DFT results

[r²SCAN] Fe6Ga2Al (P-3m1, no. 164): maximum local moment m_max = 2.62 μ_B, μ0M = 1.55 T, absolute DOS spin polarization at EF = 8 %, energetic preference for ferromagnetism over the lowest-lying alternative ordering = 113 meV per magnetic atom
[r²SCAN] m-LiMnO2: maximum local moment m_max = 3.19 μ_B, μ0M = 0.00 T, energetic preference for ferromagnetism over the lowest-lying alternative ordering = -86 meV per magnetic atom [lab value: LiMnO2 (Pmmn): ordered moment 3.69 μB (for Mn, 11 K, neutron powder diffraction)]
[r2SCAN+rVV10] La2AuIn3 (Pmm2, no. 25) (remark: the magnetic order is undecided): maximum local moment m_max = 0.10 μ_B, μ0M = 0.03 T, absolute DOS spin polarization at EF = 8 %
[r²SCAN] TiCu3Al (P2_1/m, no. 11): maximum local moment m_max = 0.73 μ_B, μ0M = 0.17 T, absolute DOS spin polarization at EF = 10 %, energetic preference for ferromagnetism over the lowest-lying alternative ordering = 6 meV per magnetic atom
[r2SCANh] Mg16NS15 (Fmm2, no. 42) (remark: the magnetic order is undecided): maximum local moment m_max = 0.65 μ_B, μ0M = 0.00 T, energetic preference for ferromagnetism over the lowest-lying alternative ordering = 0.0 meV per magnetic atom
[r2SCAN+rVV10] Ag24RuP7Te32 (Cm): maximum local moment m_max = 0.38 μ_B, μ0M = 0.00 T, energetic preference for ferromagnetism over the lowest-lying alternative ordering = -2 meV per magnetic atom
[r²SCAN] IrBe15Sn16As32 (P1, no. 1): maximum local moment m_max = 0.26 μ_B, μ0M = 0.00 T, absolute DOS spin polarization at EF = 0.00 %
[r2SCAN+rVV10] Fe6CoSi (P4/mmm): maximum local moment m_max = 2.65 μ_B, μ0M = 2.18 T, absolute DOS spin polarization at EF = 34 %, energetic preference for ferromagnetism over the lowest-lying alternative ordering = 69 meV per magnetic atom
[r2SCAN+U+rVV10] CuNiCr2O8 (P-1, no. 2): maximum local moment m_max = 1.65 μ_B, μ0M = 0.00 T, energetic preference for ferromagnetism over the lowest-lying alternative ordering = -20 meV per magnetic atom
[r²SCAN] V3Mn3Si2 (R32, no. 155): maximum local moment m_max = 1.86 μ_B, μ0M = 0.31 T, absolute DOS spin polarization at EF = 26 %
[r2SCAN+rVV10] EuOI (P4/nmm): maximum local moment m_max = 6.04 μ_B, μ0M = 0.95 T, absolute DOS spin polarization at EF = 97 %, energetic preference for ferromagnetism over the lowest-lying alternative ordering = 21 meV per magnetic atom
[r²SCAN] MoPd16Si15 (Cm, no. 8) (remark: the magnetic order is undecided): maximum local moment m_max = 1.48 μ_B, μ0M = 0.00 T, absolute DOS spin polarization at EF = 0.00 %, energetic preference for ferromagnetism over the lowest-lying alternative ordering = -3 meV per magnetic atom